Q: What does r2SCAN+U give for MnBa2SiO6 in C2/c (remark: the magnetic order is undecided)?
A: The magnetization M is 0.30 μB per atom.

Q: What does r²SCAN give for WTa2UC4 in P6_3/mmc?
A: The atomic volume is 11.7 Å^3/atom.

Q: What does r²SCAN give for Nb5SnSe8 in C2/m?
A: The crystallographic density Dx is 6.87 g cm⁻³, the E_compound − E_competing phases is 105 meV/atom, the cohesive energy of the solid is 4.83 eV atom⁻¹ and the density of states at the Fermi energy is 0.37 per eV per atom.

Task: estimate the PBE+MBD result for SiF4 in I-43m (scheme: MBD, parts: molecules).
Answer: atomic volume (PBE+MBD) 16.59 Å^3/atom and crystal lattice energy calculated with MBD-corrected PBE 29.4 kJ/mol
When SiF4 (I-43m) is measured, the volume is 15.83 Å³/atom (diffraction).

Q: What does r²SCAN give for Sn4Pd2RhCo in Pm?
A: The bulk modulus B is 113 GPa.

Q: What does r²SCAN give for Cs2NiSbAs in Ama2?
A: The crystallographic density Dx is 4.91 g cm⁻³, the E_compound − E_competing phases is 31 meV/atom and the cohesive energy of the solid is 2.79 eV atom⁻¹.

Task: estimate the r²SCAN result for SnTlSbSe3 in P6_3.
Answer: formation enthalpy -0.38 eV atom⁻¹

Task: estimate the r²SCAN result for MoAlLa2O6 in P2_1/c.
Answer: maximum atomic magnetic moment μ_max 1.56 μ_B, μ_0M_s 0.00 T and energy advantage of parallel spin alignment over the best alternative arrangement -11 meV per magnetic atom

Task: estimate the r²SCAN result for CrFeLi2O4 in P-4m2.
Answer: formation enthalpy -2.15 eV atom⁻¹

Task: estimate the r2SCAN+U result for Mn5SrO6 in C2.
Answer: theoretical direct gap Eg^dir 1.33 eV

Task: estimate the r²SCAN result for NbRuAg2O6 in R3.
Answer: crystallographic density Dx 6.43 g cm⁻³ and cohesive energy of the solid 4.97 eV atom⁻¹

Task: estimate the r2SCAN+U result for BaNi2Ge2O8 in P-1.
Answer: crystallographic density Dx 5.19 g cm⁻³ and E_compound − E_competing phases 86 meV/atom

Task: estimate the r2SCAN+U, with Eu²⁺ and U = 5 eV result for SrEuC2O6 in P3m1.
Answer: lowest-lying empty 4f level position calculated with r2SCAN + Hubbard U 12.8 eV and top of the occupied 4f states (r2SCAN+U) 1.9 eV

Task: estimate the r2SCAN+rVV10 result for Cs3As7 in P2_1.
Answer: magnetization M 0.00 μB per atom

Q: What does r2SCAN+rVV10 give for Hg4O2BrF in P-1?
A: The theoretical band gap is 1.75 eV.

Q: What does GGA-PBE give for Rb3BO3 in P2_1/m (without spin polarization)?
A: The formation enthalpy is -1.82 eV atom⁻¹.